Calculated properties

With PBE+U, we obtain for MnZnCdO₄ [P4₁22, tetragonal] a net magnetization of 0.43 μB/atom.
Calculations on NiPtFe₆ [P4/mmm, tetragonal] (uniaxially strained by +0.75% along [110]) with GGA-PBEsol yield a near-Fermi-level density of states (DOS, window half-width ≈ 0.2 eV) of 0.979 states/eV per atom, a spin polarisation of the electronic states near the Fermi level of -56.46 %, a largest on-site spin moment of 2.700 Bohr magnetons, a strain energy Es of 0.151 meV per atom and a uniaxial normal stress (compression negative) of 0.416 GPa.
With DFT-LDA, we obtain for Cu [Fm-3m] (at 7.5 GPa) a volume of 10.7 A^3/atom. In the lab, Cu (Fm-3m) at ambient pressure shows a volume of 11.81 Å³/atom (diffraction).
Calculations on Si₃C₂Ge [P3m1, trigonal] with PET-MAD-S 1.6 (machine-learned potential) yield a volume of 13.1 A^3/atom.